Computed values

* YCu6Al6 (space group Immm): PBEsol+SOC density of states within about 0.4 eV of the Fermi energy 0.280 states/eV per atom
* orthorhombic GeSiW2 (space group Pmmm): PBE+SOC density of states within about 0.2 eV of the Fermi energy 0.671 states/eV per atom, mean Fermi velocity ⟨vF⟩ 6.021 10⁵ m/s
* trigonal GaInN2 (space group P3m1), ε_[1-100] = +1.5%, uniaxial: GFN1-xTB (tight binding) elastic strain energy 1.109 meV per atom, uniaxial stress σ (positive in tension) 1.559 GPa
* Co5Cu3 (space group P-6m2), on the lattice of Co5Pd3: PBE average distance from each atom to its closest neighbor 2.560 Å, mean Cu-site bond distance (CN = 12) 2.662 Å
* tetragonal Li2S (dilithium sulfide) (space group P42/mnm): PET-OMat-S+D3(BJ) (machine-learned potential) mean atomic volume 17.0 Å^3/atom; vs measured: Li2S (Fm-3m): volume 15.62 Å³/atom (diffraction)
* tetragonal TeI2 (tellurium(II) iodide) (space group P42/mnm), under 2 GPa pressure: PBE+D3(BJ) unit cell dimension a 7.910 Å, c 3.929 Å, ρ 5.153 g/cm3, average distance from each atom to its closest neighbor 2.987 Å, shortest Te–X distance (X in the first shell) 2.987 Å, longest Te bond length in the first coordination shell 2.987 Å
* trigonal N2RuW (space group P3m1): PET-OMat-S (machine-learned potential) (remark: without LO-TO splitting) highest-frequency Γ mode without LO–TO splitting 680 1/cm
* VSbO5 (space group Amm2), +6.75% shear strain between [001] and [010]: HSEsol calculated Eg^dir 2.497 eV